MgHf$_{2}$Pt$_{4}$Zn in No. 166 / PET-OMat-S (machine-learned potential) / average volume per atom 17 Å³ per atom
Mn$_{4}$Fe$_{4}$PdPtNi$_{2}$ in No. 8 / GGA-PBEsol (remark: doubtful) / density of states within about 0.4 eV of the Fermi energy 1.163 states/eV per atom / spin polarisation of the electronic states near the Fermi level -8.63 % / highest spin magnetic moment among all atomic sites 2.339 μB / ΔE$_{mix}$ vs. Amm2 Mn$_{2}$Fe$_{2}$PtNi and Amm2 Mn$_{2}$Fe$_{2}$PdNi -1.980 meV atom⁻¹
BaSrSi$_{3}$ in No. 38 / LDA (remark: doubtful: it includes the strain energy of another functional's geometry) / ΔE$_{f}$ -0.5 eV per atom
Ag$_{2}$ZnSiO$_{4}$ in No. 7, magnesium-on-silicon substitution (Mg$_{Si}$), 1 in every 4 substituted / r²SCAN / theoretical maximum gap around the Fermi energy 0.997 eV / theoretical gap between the highest occupied and lowest unoccupied levels 0.000 eV
scandium digermanide in No. 15 / optB88-vdW / density of states within about 0.4 eV of the Fermi energy 0.426 states/eV per atom
Sn4Hg2SeS2Te3 in Pm / HSE / ΔE$_{f}$ -0.3 eV per atom
YPt$_{5}$As in No. 123, neutral platinum on the arsenic site (Pt$_{As}$), 28-atom cell, μ$_{i}$ = μ$_{i}$(pure element) / LDA / defect formation enthalpy ΔH$_{f}$ 2.0 eV
CuBiS$_{2}$ in No. 166 / r²SCAN / average volume per atom 27 Å³ per atom; vs observed: CuBiS2 (Pnma): volume = 21.81 Å³/atom (diffraction)